Simulation summary

At the r2SCAN+rVV10 level, SbBr11 (space group P-1, No. 2) shows a volume per atom of 33.2 Å³ per atom.
According to DFT (r2SCAN), LaAuSi3 (space group I4mm) has a volume per atom of 19.2 Å³ per atom.
At the r2SCAN+rVV10 level, C3H7MgNO7 (space group P212121) shows a volume per atom of 9.8 Å³ per atom. Measurements on it find a volume of 10.13 Å³/atom (293 K, diffraction).
According to DFT (r2SCAN), In5ZnCa (space group P4/mmm, No. 123) has a volume per atom of 24.9 Å³ per atom.
According to DFT (r2SCAN), Ac2H2TeS (space group P-3m1, No. 164) has a volume per atom of 22.9 Å³ per atom.
According to DFT (r2SCAN), SrCu5As2 (space group Immm) has a volume per atom of 16.2 Å³ per atom.
According to r2SCAN+U, MnPtF6 (space group R-3) has a volume per atom of 13.2 Å³ per atom. When it is measured, the volume is 13.30 Å³/atom (diffraction).
At the DFT (r2SCAN) level, RhRuTa2 (space group C2/m, No. 12) shows a volume per atom of 15.8 Å³ per atom.
According to DFT (r2SCAN), CuPbF4 (space group I4/mcm, No. 140) has a volume per atom of 14.7 Å³ per atom.
According to DFT (r2SCAN), La4Ir2S (space group C2/m) has a volume per atom of 30.7 Å³ per atom.
At the DFT (r2SCAN) level, Pt2Pd3Ca8 (space group Cmmm, No. 65) shows a volume per atom of 26.1 Å³ per atom.
At the DFT (r2SCAN) level, NiNa2H5 (space group P4/mmm, No. 123) shows a volume per atom of 10.3 Å³ per atom.